ordered Sc0.25In0.25Al0.5N (I-4), tin substituting for indium, site fraction 1/4 by GGA-PBE -> substitution energy 1.37 eV
fcc palladium, (111) slab, 13.4 Å slab by RPBE -> electron work function 5.06 eV; vs observed: work function = 5.68 eV (single crystal, (111) face, photoelectron threshold yield in ultrahigh vacuum)
W4Ti (C2/m) by WC -> electronic density of states near the Fermi level (within about 0.2 eV) 0.628 states/eV per atom
zircon-type scandium phosphate, (110) slab, 4.7 Å slab by GGA-PBEsol -> E_vac − E_VBM 7.85 eV
AlGa5P3As3 (Pm) by r²SCAN -> a 6.811 Å, lattice constant b 3.933 Å, c lattice constant 9.631 Å
CuPt-ordered In0.5Al0.5P (R3m), (11-20) slab, 4.0 Å slab by GGA-PBE -> electron affinity χ 3.67 eV
Sb4Se3SI4 (Pm) by SevenNet-0+D3(BJ) (machine-learned potential) -> heat of formation -0.51 eV per atom
ordered In0.8Al0.2P (R3m) by PET-OMat-S (machine-learned potential) -> bulk elastic modulus 62 GPa
ordered CsHgSbSe0.5S2.5 (Cm) by DFT-LDA -> heat of formation -0.60 eV per atom
SnCu3 (P63/mmc), (0001) slab, 8.6 Å slab by MACE-MPA-0 (machine-learned potential) -> surface energy per unit area 0.84 J m-2
NbSiC2 (Cm) by GGA-PBEsol -> electronic density of states near the Fermi level (within about 0.4 eV) 0.347 states/eV per atom
rock-salt manganese(II) oxide, (110) slab, 9.4 Å slab by rigid-ion Morse (force field) (remark: not the ground state) -> surface energy per unit area 1.73 J m-2
WSeTe (P-3m1), free-standing 2D crystal, 1 monolayer by PBE+D3(BJ) (remark: doubtful) -> E_vac − E_VBM 5.25 eV
ordered Sc2Mg0.5Zn0.5O4 (F-43m) by MACE-MPA-0 (machine-learned potential) -> polycrystalline shear modulus in the Voigt-Reuss-Hill approximation 70.23 GPa, E_VRH 182.1 GPa, highest zone-center phonon frequency of the computed cell 588.4 cm^-1, alloy formation enthalpy from the Fd-3m parent compounds Sc2ZnO4 and Sc2MgO4 0.452 meV/atom, νH 0.296, vL (polycrystal) 7.938 km s⁻¹
ordered Mg0.5Zn0.5O (P-6m2), (11-20) slab, 7.0 Å slab by DFT-LDA -> E_vac − E_VBM 5.21 eV
Zr2HfN3 (Immm), (010) slab, 6.8 Å slab by r²SCAN -> electron work function 2.00 eV
theta-alumina, (100) slab, 11.5 Å slab by GGA-PBEsol -> ⟨dNN⟩ 1.792 Å, height difference between the highest and lowest nuclei in the film 9.628 Å, shortest interatomic distance 1.756 Å
Si3C2Ge (C2221), (110) surface, 4.5 Å film by PET-OMat-S (machine-learned potential) -> surface energy per unit area 1.15 J m-2
ordered Sn0.5Ge0.5Se0.5Te0.5 (R3m) by MS2 (remark: doubtful) -> orientationally averaged effective hole mass (harmonic average) 0.153 m₀
FeTiB2 (Pmn21), (100) slab, 6.0 Å slab by GGA-PBE (remark: not the ground state) -> electronic density of states near the Fermi level (within about 0.2 eV) 0.555 states/eV per atom, degree of spin polarisation around EF -6.31 %, highest spin moment of any atom 1.091 μ_B
Ba2InBi (Amm2) by GGA-PBE (remark: without LO-TO splitting) -> highest phonon wavenumber at q = 0 (without LO–TO splitting) 103 cm^-1
ordered HfSn0.5Si0.25Ge0.25O4 (P-4m2) by MACE-MPA-0+D3(BJ) (machine-learned potential) (remark: doubtful: the cell and its end members may not have kept one structure) -> alloy formation enthalpy from the I-4m2 parent compounds Hf2SnSiO8 and Hf2SnGeO8 1.220 meV/atom
Bi3SbTe6 (Cm), neutral tellurium interstitial, vs. pure elements, 30 atoms/cell by PET-MAD-S 1.6+D3(BJ) (machine-learned potential) -> energy of formation 1.51 eV
rhombohedral indium oxide, (0001) slab, 7.4 Å slab by HSE06@PBE -> E_vac − E_VBM 7.79 eV; vs observed: In2O3 (Ia-3): ionisation energy = 8.15 eV